Simulation summary

1. CaGeO3 wollastonite [P-1]: r²SCAN mean atomic volume 14.5 Å³/atom [measured: volume = 14.31 Å³/atom (diffraction)]